Simulation summary

We ran r2SCAN on Ta₂WAu (P4/nmm) and found that its G is 72 GPa and its elastic modulus is 195 GPa. When AcWO₄Cl (P2₁/c) is calculated with r2SCAN, the magnetization M is 0.00 μB per atom. When Mo₂₀FeSi₄₂ (P2) is calculated with r2SCAN, the density ρ is 6.27 g/cm^3, the energy above the convex hull of competing phases is 49 meV/atom and the cohesive energy (E_coh) is 5.39 eV atom⁻¹. We ran r2SCAN+rVV10 on SrOsSi (P4/nmm) and found that its density ρ is 7.32 g/cm^3, its energy above the convex hull of competing phases is 28 meV/atom, its cohesive energy (E_coh) is 5.56 eV atom⁻¹ and its DOS at the Fermi level is 0.35 per eV per atom. When a (001) slab of BaIr₃O₆ (C2/m) is calculated with r2SCAN (remark: on (001), nearest to Ba and O), the E_ads(dissociated H₂, adjacent fragments, r2SCAN) is 0.56 eV. Measurements on CuGaO2 (Pna21) find a volume of 11.90 Å³/atom (293 K, diffraction). We ran HSE06 on wurtzite-derived beta-copper(I) gallium oxide (no spin) and found that its volume per atom is 12.0 Å³ per atom. We ran r2SCAN+rVV10 on Tl₂ReTc₃O₁₆ (P1̄) and found that its heat of formation is -1.41 eV atom⁻¹. When Ba2Fe2OSe2F2 (I4/mmm) is calculated with r2SCAN, the B0 is 69 GPa. When In₂Se₂S (P3m1) is calculated with r2SCAN+rVV10, the magnetization M is 0.00 μB per atom. We ran r2SCAN on the (110) surface of MgAl2SiO6 (Cmcm) and found that its E_vac − E_VBM is 6.95 eV. We ran HSE06 on Bi₂SiS₄ (Ccce) and found that its theoretical electronic band gap is 1.32 eV. We ran r2SCAN+rVV10 on BaHgO₂ (P6₃22) and found that its B0 is 62 GPa. We ran r2SCAN+rVV10 on Ba₂Ac₂GeS₃ (Pmma) and found that its heat of formation is -2.04 eV atom⁻¹. When K₇AsS₂ (Pnma) is calculated with HSE06+D3, the volume per atom is 30.9 Å³ per atom. We ran r2SCAN on langbeinite-type Cs₂Mg₂Mo₃O₁₂ and found that its magnetization M is 0.00 μB per atom. Experiment gives FeAsSe (P21/c) a density of 7.24 g/cm³ (arsenopyrite type, 298 K, X-ray density). We ran r2SCAN on arsenopyrite-type FeAsSe and found that its density ρ is 7.40 g/cm^3, its energy above the convex hull of competing phases is 82 meV/atom and its cohesive energy (E_coh) is 3.56 eV atom⁻¹. Experimentally, Bi4Si3O12 (I-43d) has an optical gap of 4.35 eV (single crystal, transmission cut-off wavelength). We ran HSE06 on eulytite (bismuth orthosilicate) and found that its theoretical minimum direct energy gap is 5.40 eV and its theoretical band gap including spin-orbit coupling is 4.73 eV. We ran r2SCAN on a (103) slab of dimagnesium titanate (P4₁22) (remark: may be polar) and found that its surface energy per unit area is 1.57 J/m2. We ran r2SCAN on a (112) slab of Ni₂CuAl (I4/mmm) (no spin) and found that its surface energy per unit area is 1.97 J/m2. When In₄Ga₂O₉ (Cmcm) is calculated with r2SCAN, the heat of formation is -1.91 eV atom⁻¹. When a (132) slab of Cu₂AuZn₃ (Immm) is calculated with r2SCAN, the surface energy per unit area is 1.08 J/m2. When SrNb₂Se₄ (Pbcn) is calculated with r2SCAN+rVV10, the volume per atom is 23.9 Å³ per atom. When AgMg₂₃Mo₇ReN₃₂ (P1) is calculated with r2SCANh, the density ρ is 3.99 g/cm^3. We ran r2SCAN on RbKO (F4̄3m) and found that its magnetization M is 0.00 μB per atom.